| crystal | space group | theory | remark | result | measured |
|---|---|---|---|---|---|
| FrRaBiThO₆ | F-43m | r²SCAN | - | ρ 9.33 g cm⁻³; energy relative to competing phases 36 meV per atom | - |
| U2Ir2Ge3Sb | Immm | GGA-PBE | - | volume per atom 20.2 Å³ per atom | - |
| matlockite-type CaIF | P4/nmm | vdW-DF-cx | - | E_f -2.87 eV/atom | - |
| Sm₂BeB₂O₇ | P2₁2₁2₁ | HSE | 4f levels left out | calculated E_g^dir 6.95 eV | - |
| Ac2NiO4 | I4/mmm | r2SCAN linear response, mean field | - | molecular-field Néel point from a linear-response calculation 546 K | - |
| CoMoO(PO4) | C2/c | r2SCAN+U | - | maximum on-site magnetic moment 2.61 μB; saturation magnetisation μ_0M_s 0.00 T; ferromagnetic stabilization energy relative to the lowest competing magnetic order -36 meV per magnetic atom | - |
| Tb₂Ru₂CuGe | C2/m | the learned potential PET-OMat, at its own relaxed structure and not DFT's | - | MLIP-relaxed volume 17.70 Å³ per atom; MLIP formation energy (MLIP-relaxed structures) -0.430 eV/atom; ΔE_MLIP vs. competing phases (all phases MLIP-relaxed) 71 meV per atom | - |
| V₂O(PO₄) | P-1 | r²SCAN | - | calculated band gap E_g 0.00 eV | V2O(PO4) (C2/c): band gap = 0.48 eV (thermal activation of resistivity) |